Computed values

Mg1 O3 Ti1 in R3m, no. 160 by DFT (PBE) (remark: without LO-TO splitting) => highest phonon wavenumber at q = 0 (without LO–TO splitting) 708 cm-1; vs measured: Mg1 O3 Ti1 (R-3): highest zone-centre phonon 714 cm⁻¹ (powder, 293 K, Raman spectroscopy)
TaV3O8 in Amm2, +1% uniaxial strain along [010], other dimensions held by DFT (PBEsol) => average distance from each atom to its closest neighbor 1.821 Å, shortest V–neighbor distance in the first coordination shell 1.680 Å, maximum first-shell V–neighbour separation r_max 2.032 Å
Mo4 S1 Se7 in Cm, no. 8, +2.4% biaxial strain parallel to (100) by GFN1-xTB (tight binding) => effective mass of electrons 0.93 m0
In1 Sb1 Te3, isolated sheet by DFT (PBEsol) => ΔHf -0.15 eV per atom
half-Heusler ScAuSn in F-43m by DFT (r2SCAN) => volume per atom 22.6 Å³ per atom; vs measured: volume 22.04 Å³/atom (diffraction)
moissanite-6H (SiC), initial space group P63mc by DFT (PBEsol) => calculated smallest valence-to-conduction band gap at the same k-point 3.020 eV; vs measured: SiC (3C, F-43m): smallest direct gap 6.0 eV (298 K)
B1 In1 N1 Sb1 in R3m, no. 160 by SevenNet-0 (machine-learned potential) (remark: doubtful: it relaxed to a cell whose proportions differ from the given one's by over 8%) => volume per atom 17.9 Å³ per atom
Al1 N1 by DFT-LDA => θD from the mean sound velocity 942.6 K; vs measured: Debye temperature 1150 K (298 K)
Mo1 N4 Nb2 Ti1 in P3m1, no. 156, -1% biaxial strain parallel to (11-20) by DFT (PBEsol) => volume per atom 10.1 Å³ per atom
Ag1 Sc1 Se2 in P212121, no. 19, at the lattice parameters of LuAgSe2 by DFT (PBEsol) => effective mass of electrons 1.04 m0
Cr1 Mo2 N6 Ta3 in P3m1, no. 156, -0.5% biaxial strain parallel to (0001) by DFT (r2SCAN) => calculated electronic band gap 0.00 eV
Cu5 Na3 O4 in Cm, no. 8, -0.8% biaxial strain parallel to (001) by PET-OMat-S+D3(BJ) (machine-learned potential) => volume per atom 13.5 Å³ per atom
Ge1 S4 Sb2 in R3m, no. 160, [11-20] axis strained uniaxially by +3% by DFT-LDA => volume per atom 21.9 Å³ per atom
β-SbO2 in C2/c by DFT (PBEsol) => shortest Sb–neighbor distance in the first coordination shell 1.989 Å, maximum first-shell Sb–neighbour separation r_max 2.210 Å
La1 Mo1 P3 in Ama2, no. 40 by DFT (PBEsol) => maximum first-shell P–neighbour separation r_max 2.549 Å
La1 Nb1 O4 in P-4m2, no. 115 by DFT (PBE) => orientationally averaged effective hole mass (harmonic average) 6.217 m0
Ga1 In1 O3 in Cm, no. 8 by GLLB-SC => effective mass of electrons 0.25 m0
Mg5 S1 Se5 Zn1 in Pm, no. 6 by DFT (PBE) => orientationally averaged effective hole mass (harmonic average) 0.495 m0
RuCo2Si6 in P-3m1, +2% biaxial strain in the (11-20) plane by DFT (PBEsol) => a-axis length 3.811 Å, length of lattice vector c 9.839 Å, ρ_calc 5.313 g/cm³, average distance from each atom to its closest neighbor 2.302 Å, shortest Ru–neighbor distance in the first coordination shell 2.438 Å, maximum first-shell Ru–neighbour separation r_max 2.553 Å
cubic KNbO3, -2.25% biaxial strain parallel to (110) by GW (G0W0 from PBE) => calculated electronic band gap 2.29 eV
La1 Sm1 in R-3m, no. 166, +1.5% axial strain along [1-100] at fixed cross-section by DFT (PBE) => average distance from each atom to its closest neighbor 3.732 Å, shortest Sm–neighbor distance in the first coordination shell 3.732 Å, maximum first-shell Sm–neighbour separation r_max 3.775 Å
Hf1 O8 Ti1 Zr2 in Cm, no. 8 by DFT (PBE) => orientationally averaged effective hole mass (harmonic average) 3.572 m0
Nb1 O10 Ta3 in Pmm2, no. 25, -1% biaxial strain parallel to (100) by DFT (PBE) => orientationally averaged effective hole mass (harmonic average) 1.885 m0, strain energy 4.354 meV per atom, average of the two in-plane principal stresses (tension taken as positive) -5.227 GPa
Hf1 Pt1 Si1 in Pnma, no. 62, +2% biaxial strain parallel to (001) by WC => calculated electronic band gap 0.00 eV
NbZrTaO6 in P3m1 by DFT (PBE) => electronic density of states near the Fermi level (within about 0.2 eV) 0.792 states/eV per atom
AgAlTe2 in P-3m1 by DFT (PBE) => elastic modulus C13 38.93 GPa, elastic modulus C33 82.89 GPa, elastic modulus C44 5.67 GPa, Poisson's ratio from the Hill-averaged bulk and shear moduli 0.405, longitudinal acoustic velocity (polycrystalline average) 3.264 km s⁻¹, transverse sound velocity vt of the polycrystalline aggregate 1.305 km s⁻¹
C2 N3 Nb4 Zr1 in R-3m, no. 166 by PET-MAD-S 1.6 (machine-learned potential) => Hill shear modulus 122.8 GPa, E_VRH 317.0 GPa, elastic modulus C11 408.9 GPa, elastic modulus C12 156.9 GPa, elastic modulus C13 187.9 GPa, elastic modulus C33 386.3 GPa
Mn2 Sb1 in P4/nmm, no. 129, ferromagnetic order by WC (remark: doubtful: it includes the strain energy of another functional's geometry) => ΔHf 0.13 eV per atom; vs measured: Mn2 Sb1 (P4/nmm): formation enthalpy -7.8 kcal/mol (298 K)
Ag2 Cu1 Sn1 in Pmn21, no. 31, at 10 GPa by DFT (PBEsol) => electronic density of states near the Fermi level (within about 0.2 eV) 0.233 states/eV per atom
Si3 V5 in P63/mcm, no. 193 by RPBE => total magnetic moment per atom 0.14 Bohr magnetons per atom
F3 Y1 in R-3c, no. 167 by DFT (PBEsol) => ρ_calc 2.986 g/cm³, average distance from each atom to its closest neighbor 2.166 Å, a-axis length 6.121 Å, length of lattice vector c 15.00 Å, shortest interatomic distance involving Y 2.166 Å; vs measured: F3 Y1 (Pnma): density 5.069 g/cm³
Hg1 S2 Zn1 in P3m1, no. 156, [0001] axis strained uniaxially by -0.8% by DFT (PBE) => minimum optical phonon frequency ω_min at the Γ point (imaginary modes negative) 38.00 cm-1